{"compound": "one layer of pseudomorphic Pd on Cu(100)", "method": "r²SCAN+rVV10", "remark": "the added element's arrangement is assumed", "WF [eV]": 5.1}
{"compound": "TiN", "space_group": "Fm3̄m", "system": "(5 1̄ 1) free surface, miscut from (100), not reconstructed, energetically preferred edge in PBEsol at the middle of the chemical potential range, most undercoordinated atom nitrogen with 3 neighbors, 0.5 N atoms per period above the bulk-plus-terrace count", "method": "r²SCAN+rVV10 on rescaled PBEsol geometries", "remark": "not checked against measurements", "WF [eV]": 4.0}
{"compound": "NiAl", "space_group": "Pm3̄m", "system": "(211) surface plane", "measured": "NiAl (CsCl structure (B2), Pm-3m): work function = 4.81 eV ((110) face, photoemission low-energy cutoff)", "method": "r²SCAN+rVV10//rev-vdW-DF2", "remark": "not checked against measurements", "WF [eV]": 4.5}
{"compound": "one-atom-thick Cu film lattice-matched to Rh(111)", "method": "r²SCAN+rVV10", "remark": "the slab's magnetism may be an artefact; the added element's arrangement is assumed", "WF [eV]": 4.8}
{"compound": "Al", "space_group": "Fm-3m", "system": "(111) surface, 16.1 Å slab, relaxed in the 1×1 cell, cut between atomic planes 2.30 Å apart", "measured": "work function = 4.3 eV (single crystal, (111) face)", "method": "DFT-r2SCAN", "WF [eV]": 4.1}
{"compound": "Ir", "space_group": "Fm3̄m", "system": "(401) surface plane, off-cut from (100), not reconstructed", "measured": "Ir (phase not stated): work function = 5.4 eV (value at 0 K, vacuum thermionic emission)", "method": "RPBE on rescaled PBEsol geometries", "remark": "not checked against measurements", "WF [eV]": 5.1}
{"compound": "Ru(0001) surface with a 1/4 ML p(2×2) oxygen adlayer in hcp hollow sites", "method": "PBEsol on r²SCAN+rVV10 geometries", "WF [eV]": 5.3}
{"compound": "W(110) with a top layer of composition W0.75Ge0.25", "method": "DFT-PBEsol", "remark": "the added element's arrangement is assumed", "WF [eV]": 4.7}
{"compound": "CuAl₂", "space_group": "I4/mcm", "system": "(101) surface plane, outer planes as cut: Cu/Al/Al/Cu at depths of 0.0/0.3/1.5/1.9 Å, axes: 6.0 × 6.0 × 4.9 Å", "method": "optB88-vdW//rev-vdW-DF2", "remark": "not checked against measurements", "WF [eV]": 4.4}
{"compound": "IrSi", "space_group": "Pnma", "system": "(201) surface plane, outer planes as cut: Si/Ir/IrSi/IrSi at depths of 0.0/0.4/0.6/1.6 Å, axes: 5.6 × 3.3 × 6.3 Å", "measured": "IrSi (Pnma): work function = 5.08 eV (photoemission in UHV)", "method": "r²SCAN+rVV10//rev-vdW-DF2", "remark": "not checked against measurements", "WF [eV]": 4.9}
{"compound": "TaSi₂", "space_group": "P6₄22", "system": "(101̄0) surface plane, outer planes as cut: Si/Si2/Ta/Si2 at depths of 0.0/0.7/1.3/2.0 Å", "measured": "TaSi2 (P6222): work function = 4.71 eV (298 K)", "method": "rev-vdW-DF2", "remark": "not checked against measurements", "WF [eV]": 4.8}
{"compound": "bare θ-TaN(0001), ending in Ta", "method": "RPBE on r²SCAN+rVV10 geometries", "WF [eV]": 4.9}
{"compound": "MoSi₂", "space_group": "I4/mmm", "system": "(101) surface plane, outer planes as cut: Si/Si/Mo/Si at depths of 0.0/1.0/2.0/3.0 Å, axes: 3.2 × 3.2 × 7.9 Å", "measured": "MoSi2 (I4/mmm): work function = 4.73 eV", "method": "RPBE//rev-vdW-DF2", "remark": "not checked against measurements", "WF [eV]": 5.5}
{"compound": "PtSi", "space_group": "Pnma", "system": "(001) surface plane, outer planes as cut: Si/Pt/Pt/Si at depths of 0.0/0.7/1.3/2.0 Å, axes: 5.7 × 3.6 × 6.0 Å", "measured": "PtSi (Pnma): work function = 5.4 eV (approximate mid-value of reported values)", "method": "r²SCAN+rVV10//rev-vdW-DF2", "remark": "not checked against measurements", "WF [eV]": 4.9}
{"compound": "NiSi₂", "system": "(021) surface plane, fluorite structure, unreconstructed, terrace ending in a whole Si-Ni-Si layer, vicinal to (111), second lowest-energy edge termination in PBEsol at midway chemical potentials, whose least coordinated atom is Ni with 4 neighbours, with 1 fewer Si atom per period than the crystal and its terraces would have", "method": "r²SCAN+rVV10 on rescaled PBEsol geometries", "remark": "not checked against measurements", "WF [eV]": 4.5}
{"compound": "ZrSi2", "space_group": "Cmcm", "system": "(111) surface, outer planes as cut: Si/Si2/Si/Zr at depths of 0.0/0.8/1.6/1.7 Å, axes: 3.7 × 14.8 × 3.7 Å", "measured": "ZrSi2 (Cmcm): work function = 4.1 eV", "method": "r²SCAN+rVV10//rev-vdW-DF2", "remark": "not checked against measurements", "WF [eV]": 4.9}
{"compound": "Al₃Sc", "space_group": "Pm3̄m", "system": "(111) surface plane", "method": "optB88-vdW//rev-vdW-DF2", "remark": "not checked against measurements", "WF [eV]": 4.4}
{"compound": "TiSi", "space_group": "Pnma", "system": "(100) surface plane, outer planes as cut: Ti/Si/Si/Ti at depths of 0.0/0.9/1.4/2.3 Å, axes: 6.5 × 3.6 × 5.0 Å", "method": "optB88-vdW//rev-vdW-DF2", "remark": "not checked against measurements", "WF [eV]": 3.3}
{"compound": "RuAl", "space_group": "Pm3̄m", "system": "(5 1̄ 1) free surface, unreconstructed, vicinal to Al-ended (100), third lowest-energy edge termination in PBEsol at midway chemical potentials, whose least coordinated atom is Al with 7 neighbours, with 1 fewer Al atom per period than the crystal and its terraces would have", "method": "LDA on rescaled PBEsol geometries", "remark": "not checked against measurements", "WF [eV]": 4.1}
{"compound": "WSi₂", "system": "(2 1 1̄) free surface, C11b structure, unreconstructed, vicinal to (110), lowest-energy edge termination in PBEsol at midway chemical potentials, whose least coordinated atom is Si with 5 neighbours, stoichiometric", "method": "RPBE on rescaled PBEsol geometries", "remark": "not checked against measurements", "WF [eV]": 4.5}
{"compound": "Mo", "space_group": "Im3̄m", "system": "(322) surface plane, off-cut from (211), not reconstructed", "measured": "Mo (Im-3m): work function = 4.37 eV (polycrystal, industrial wire)", "method": "RPBE on rescaled PBEsol geometries", "remark": "not checked against measurements", "WF [eV]": 3.8}
{"compound": "CoSi₂", "system": "(112) surface plane, structure: fluorite (C1), reconstruction: none, vicinal to: (111), terrace termination: full Si-Co-Si layer, edge termination: third lowest in PBEsol energy at mid-range μ, least coordinated atom: Co (CN 4), Si deficiency relative to bulk and terraces: 1 per period", "method": "RPBE on rescaled PBEsol geometries", "remark": "not checked against measurements", "WF [eV]": 4.3}
{"compound": "HfSi", "space_group": "Pnma", "system": "(001) surface plane, outer planes as cut: Si/Hf/Hf/Si at depths of 0.0/0.1/1.4/1.5 Å, axes: 6.9 × 3.8 × 5.2 Å", "method": "rev-vdW-DF2", "remark": "not checked against measurements", "WF [eV]": 4.3}
{"compound": "CuAl", "space_group": "C2/m", "system": "(111) surface plane, outer planes as cut: Cu/AlCu/Cu/Al2 at depths of 0.0/0.3/0.7/1.4 Å, axes: 12.1 × 4.1 × 6.9 Å", "method": "RPBE//rev-vdW-DF2", "remark": "not checked against measurements", "WF [eV]": 4.3}
{"compound": "CoSi", "space_group": "P2₁3", "system": "(201) surface plane, outer planes as cut: Co/Si/Si/Si at depths of 0.0/0.2/0.4/0.8 Å", "measured": "CoSi (P213): work function = 4.87 eV (polycrystal)", "method": "RPBE//rev-vdW-DF2", "remark": "not checked against measurements", "WF [eV]": 4.4}
{"compound": "Rh₂Si", "space_group": "Pnma", "system": "(012) surface plane, outer planes as cut: Si/Rh/Rh/Rh2 at depths of 0.0/0.2/0.3/0.9 Å, axes: 5.5 × 3.9 × 7.4 Å", "method": "RPBE//rev-vdW-DF2", "remark": "not checked against measurements", "WF [eV]": 4.6}
{"compound": "Ni₂Si", "space_group": "Pnma", "system": "(110) surface plane, outer planes as cut: Ni/Si/Si/Ni at depths of 0.0/0.1/0.4/0.5 Å, axes: 5.0 × 3.7 × 7.0 Å", "measured": "Ni2Si (Pnma): work function = 4.94 eV", "method": "RPBE//rev-vdW-DF2", "remark": "not checked against measurements", "WF [eV]": 4.6}
{"compound": "ScSi", "space_group": "Cmcm", "system": "(130) surface plane, outer planes as cut: Sc/Si/Si/Sc at depths of 0.0/0.4/1.7/2.1 Å, axes: 4.0 × 9.9 × 3.7 Å", "method": "rev-vdW-DF2", "remark": "not checked against measurements", "WF [eV]": 3.5}
{"compound": "Mo3Si", "space_group": "Pm-3n", "system": "(210) surface, outer planes as cut: Mo4Si/Mo/Si/Mo at depths of 0.0/0.5/1.1/1.6 Å", "method": "optB88-vdW//rev-vdW-DF2", "remark": "not checked against measurements", "WF [eV]": 4.7}
{"compound": "Pb", "space_group": "Fm-3m", "system": "(332) surface, unreconstructed, vicinal to (111)", "measured": "Pb (Fm-3m): work function = 4.14 eV (photoelectric)", "method": "r²SCAN+rVV10 on rescaled PBEsol geometries", "remark": "not checked against measurements", "WF [eV]": 3.9}
{"compound": "PtAl₂", "space_group": "Fm3̄m", "system": "(211) surface plane", "method": "optB88-vdW//rev-vdW-DF2", "remark": "not checked against measurements; the surface reconstructs far from this termination", "WF [eV]": 4.5}
{"compound": "ZrAl₃", "space_group": "I4/mmm", "system": "(001) surface plane, outer planes as cut: Al2/Zr/Al/Al2 at depths of 0.0/2.1/2.2/4.3 Å, axes: 4.0 × 4.0 × 17.3 Å", "measured": "ZrAl3 (phase not stated): work function = 3.31 eV (1400 K, approximate)", "method": "r²SCAN+rVV10//rev-vdW-DF2", "remark": "not checked against measurements", "WF [eV]": 4.3}